[r2SCAN meta-GGA] KIOF4 (space group Cm, no. 8): magnetic moment per atom = 0.00 μB/atom
[r2SCAN meta-GGA] Nb3Co3Be2P (space group P-62m, no. 189): density = 7.66 g/cc, E_hull (compound itself excluded from the hull) = 19 meV/atom, E_coh = 5.34 eV/atom, density of states at the Fermi level = 0.64 per eV per atom
[r2SCAN meta-GGA] CuMn2O4 (space group C2/c, no. 15): density = 5.49 g/cc, E_hull (compound itself excluded from the hull) = 9 meV/atom [experimental value: CuMn2O4 (Fd-3m): density 5.01 g/cm³]
[r2SCAN+rVV10] alpha-NaSbS2: atomic volume = 23.6 A^3/atom [experimental value: NaSbS2 (P-1): volume 23.95 Å³/atom (diffraction)]
[r2SCAN+U] NaV2F6 (space group Pc, no. 7) (remark: the magnetic order is undecided): magnetic moment per atom = 0.56 μB/atom
[r2SCAN meta-GGA] CeOsSi (space group P4/nmm): atomic volume = 20.4 A^3/atom [experimental value: volume 20.02 Å³/atom (diffraction)]
[r2SCAN+U+rVV10] ScMoI2Br4 (space group Pmma, no. 51), element: I: main component Vzz of the iodine EFG tensor = -43.64 10²¹ V/m², ηQ(I) = 0.33, magnitude of e²Qq/h for ¹²⁷I = 726.1 MHz, highest ¹²⁷I NQR frequency = 213.5 MHz
[r2SCAN meta-GGA] NiPdTe (space group Pnma, no. 62): shear modulus = 41 GPa, Young's modulus (Y) = 111 GPa
[r2SCAN meta-GGA] NpVB4 (space group P6/mmm): density = 9.67 g/cc, E_hull (compound itself excluded from the hull) = -12 meV/atom, E_coh = 6.34 eV/atom, density of states at the Fermi level = 0.57 per eV per atom
[GW (G0W0 from r2SCAN)] Rb2LiLuSb2 (space group P-4m2, no. 115), start: r²SCAN: theoretical bandgap = 2.58 eV
[r2SCAN+U+rVV10] Tl4Fe3Cl12 (space group C2/m, no. 12): E_f = -1.16 eV/atom
[r2SCAN meta-GGA] Ba3EuO3Cl3 (space group R3): E_f = -2.84 eV/atom
[r2SCAN+rVV10] PaNTe (space group Pmmn, no. 59): magnetic moment per atom = 0.00 μB/atom
[r2SCAN meta-GGA] spinel ZnAl2Se4: E_f = -0.95 eV/atom
[DFT (PBE)] CoCr2O5 (space group C2/c): magnetic moment per atom = 0.62 μB/atom
[r2SCAN+rVV10] Sn3Ge2Br8 (space group P-3m1, no. 164): atomic volume = 32.6 A^3/atom
[r2SCAN meta-GGA] Ca3GdSbTe3 (space group Pm-3m, no. 221) (remark: the magnetic order is undecided): largest local moment = 7.03 Bohr magnetons, magnetisation μ0M = 0.32 T, magnitude of the spin polarization at the Fermi level = 22 %, magnetic energy difference ΔE = E_other − EFM (lowest-energy other order) = 1 meV per magnetic atom
[HSE06 hybrid DFT] CsPaCl6 (space group P-31c): theoretical bandgap = 4.26 eV
[r2SCAN+rVV10] CsRb2P (space group Cmcm): E_f = -0.32 eV/atom
[r2SCAN meta-GGA] NbTeSCl2 (space group Cm): exfoliation energy (E_exf) = 3.4 meV/Å²
[HSE06 hybrid DFT] CsBrF4 (space group P4/mmm): E_f = -1.63 eV/atom
[r2SCAN meta-GGA] MgAl2 (space group I41/amd, no. 141): density = 2.43 g/cc, E_hull (compound itself excluded from the hull) = 35 meV/atom, E_coh = 2.94 eV/atom, density of states at the Fermi level = 0.39 per eV per atom
[r2SCAN meta-GGA] KTaSe2 (space group P63/mmc, no. 194): theoretical smallest direct gap = 1.30 eV
[HSE06 hybrid DFT] Cs3Ca2MgBi3 (space group Cmme): theoretical smallest direct gap = 1.55 eV